DFT results

[DFT-PBEsol] cubic ZrO2 (Fm-3m): average volume per atom = 10.9 Å³/atom [expt.: volume = 10.99 Å³/atom (diffraction)]
[CHGNet 0.3.0 (machine-learned potential)] cadmium mercury selenide (Cd4HgSe5) (P3m1), (0001) in-plane biaxial strain of +2.4%: strain energy = 5.673 meV/atom, half-trace of the in-plane stress tensor (compression negative) = 1.195 GPa
[MACE-MPA-0 (machine-learned potential)] neodymium iron boride (NdFe3B4) (Pm): softest optical mode frequency at q = 0 (negative if unstable) = 115.3 1/cm
[HSE06@PBE] mercury zinc telluride (HgZn2Te3) (P6_3mc): calculated electronic band gap = 1.12 eV
[PBE+SOC] Ru5Rh intermetallic (P-3m1), +2.4% (0001) biaxial strain, out-of-plane dimension fixed: average DOS within approximately ±0.4 eV of the Fermi level = 1.020 states/eV per atom
[PET-OMat-S (machine-learned potential)] CuGaAl (R-3m) (remark: without LO-TO splitting): ω_max(Γ) = 272 1/cm
[BLYP] δ-MoN (P63mc), +2% biaxial strain in the (0001) plane (remark: doubtful: the average over energy may be far from the value at the Fermi level itself, and can even change the other way): average DOS within approximately ±0.4 eV of the Fermi level = 0.394 states/eV per atom
[PW91] MgHgH3F (Amm2): calculated smallest direct gap = 0.978 eV
[DFT-PBEsol] Co3Ni5B4 (Amm2), at 8 GPa: net magnetic moment μ = 0.12 μ_B/atom
[r²SCAN+D3(BJ)] In3Ga5Se6S2 (P3m1), -1% biaxial strain in the (0001) plane: hole eff. mass (directional harmonic avg.) = 0.384 m_e, strain energy = 1.944 meV/atom, half-trace of the in-plane stress tensor (compression negative) = -1.164 GPa
[DFT-PBEsol] WPb2 (P6222): average volume per atom = 21.7 Å³/atom
[DFT-PBEsol] Ti3MoSi4 (Pm): average DOS within approximately ±0.2 eV of the Fermi level = 0.608 states/eV per atom